First-principles data

We ran DFT (PBEsol) on GaB2N2Sb (space group P3m1, No. 156) and found that its formation energy is 0.3 eV per atom.

We ran r2SCAN meta-GGA on kappa-aluminum(III) oxide (-1.2% biaxial strain in the (010) plane) and found that its volume is 9 Å³ per atom. Experiment gives unstrained Al2O3 (Pna21) a volume of 8.97 Å³/atom (diffraction).

We ran DFT (PBE) on YIn2GaO6 (space group R3, No. 146) (+1% uniaxial strain along [1-100]) and found that its theoretical smallest direct gap is 2.175 eV.

We ran r2SCAN meta-GGA on AlNbRu6 (space group P4/mmm) (+1.2% biaxial strain in the (001) plane) and found that its density of states within about 0.2 eV of the Fermi level is 1.275 states/eV per atom, its energy relative to the unstrained cell is 3.361 meV/atom and its mean in-plane stress, positive in tension is 3.015 GPa.

We ran DFT (PBEsol) on ZrSnSe4 (space group I-4, No. 82) (+3% biaxial strain in the (110) plane) and found that its lattice constant c is 11.25 Å, its density is 4.657 g/cm³, its mean distance to the nearest neighbour is 2.541 Å, its shortest distance from Sn to its first shell of neighbours is 2.554 Å, its longest distance from Sn to its first shell of neighbours is 2.560 Å and its strain normal to the (110) plane is -2.214 %.

We ran MACE-MPA-0 (machine-learned potential) on CoNiGeSi (space group Pm, No. 6) and found that its bulk modulus is 162 GPa.

When BC2N (space group P222_1, No. 17) is calculated with GW (G0W0 from PBE), the theoretical band gap is 3.6 eV. As measured, BC2N (phase not stated) has a band gap of 2.0 eV.

When Ga3Al3P5As (space group Pmm2) (+1% uniaxial strain along [100]) is calculated with DFT (PBE), the lattice constant a is 3.963 Å, the lattice constant b is 11.77 Å, the lattice constant c is 5.507 Å, the density is 3.360 g/cm³, the mean distance to the nearest neighbour is 2.392 Å and the shortest distance from Al to its first shell of neighbours is 2.375 Å.

We ran DFT (PBEsol) on cotunnite-type plumbous fluoride (-1% biaxial strain in the (010) plane) and found that its mean electron effective mass is 0.88 electron masses.

When In3AlP3As (space group Amm2, No. 38) is calculated with r2SCAN meta-GGA, the density of states within about 0.2 eV of the Fermi level is 0.484 states/eV per atom.

We ran DFT-LDA on a free-standing 2D crystal of Bi2Sb2Te3Se3 (-1.6% biaxial strain in its plane) and found that its electron affinity is 4.8 eV.

We ran r2SCAN meta-GGA on CdCu3O4 (space group P3m1, No. 156) (remark: doubtful: it includes the strain energy of another functional's geometry) and found that its formation energy is -0.6 eV per atom.

We ran PBE+D3(BJ) on ZnSnO2 (space group I4mm) and found that its density is 5.521 g/cm³, its mean distance to the nearest neighbour is 2.108 Å, its lattice constant a is 3.821 Å, its lattice constant c is 8.901 Å and its mean distance from the Zn site to its 4 nearest neighbours is 2.094 Å.

We ran PBE+D3(BJ) on CuSe (cupric selenide) (space group P4/nmm, No. 129) (+0.8% biaxial strain in the (001) plane) (remark: without LO-TO splitting) and found that its highest zone-center phonon frequency is 240 cm⁻¹. As measured, unstrained CuSe (hexagonal CuSe, P63/mmc) has a highest zone-centre phonon of 262 cm⁻¹ (powder, micro-Raman spectroscopy).

We ran r2SCAN meta-GGA on TiHf2NbC4 (space group C2/m, No. 12) (-0.8% biaxial strain in the (100) plane) and found that its density of states within about 0.2 eV of the Fermi level is 0.206 states/eV per atom, its energy relative to the unstrained cell is 2.765 meV/atom and its mean in-plane stress, positive in tension is -4.872 GPa.

When Ta2N (tantalum heminitride) (space group P-3m1, No. 164) (-2.4% uniaxial strain along [0001]) is calculated with SevenNet-l3i5 (machine-learned potential), the volume is 13 Å³ per atom.

We ran DFT (PBE) on Na2Pt (space group P6_3/mmc, No. 194) and found that its volume is 22 Å³ per atom.

We ran DFT (PBEsol) on rock-salt thallium monobromide and found that its mean electronic relative permittivity is 5.375. Experiment gives TlBr (Pm-3m) an electronic permittivity of 5.4 (square of refractive index).

We ran DFT (PBE) on CsCl-type thallium monoiodide (space group Pm-3m, No. 221) and found that its mean electron effective mass is 0.31 electron masses.

When Mo3Fe3Ga2 (space group R-3m, No. 166) is calculated with MACE-MPA-0 (machine-learned potential), the shear modulus (Hill average) is 53.01 GPa, the Young's modulus (Hill average) is 145.5 GPa, the elastic constant C11 is 283.6 GPa, the elastic constant C12 is 135.5 GPa, the elastic constant C13 is 129.0 GPa and the elastic constant C33 is 365.3 GPa.

We ran DFT (PBE) on ordered In0.75Ga0.25N (space group Cm, No. 8) (+2.4% biaxial strain in the (001) plane) and found that its lattice constant a is 13.13 Å, its lattice constant b is 3.568 Å, its lattice constant c is 5.995 Å, its density is 6.368 g/cm³, its mean distance to the nearest neighbour is 2.092 Å and its shortest distance from In to its first shell of neighbours is 2.143 Å.

We ran HSE06@PBE on gamma-trisilicon tetranitride and found that its theoretical band gap is 4.7 eV. In experiments on Si3N4 (Fd-3m), the band gap is 4.8 eV (cubic spinel, powder, soft X-ray absorption and emission spectroscopy).

When HfZrNb2N4 (space group P2/m, No. 10) (+1.6% biaxial strain in the (001) plane) is calculated with DFT (PBEsol), the volume is 11 Å³ per atom.

When YScO3 (yttrium orthoscandate) (space group P3m1, No. 156) is calculated with DFT (PBEsol), the hole mass (harmonic mean over directions) is 0.874 m_e.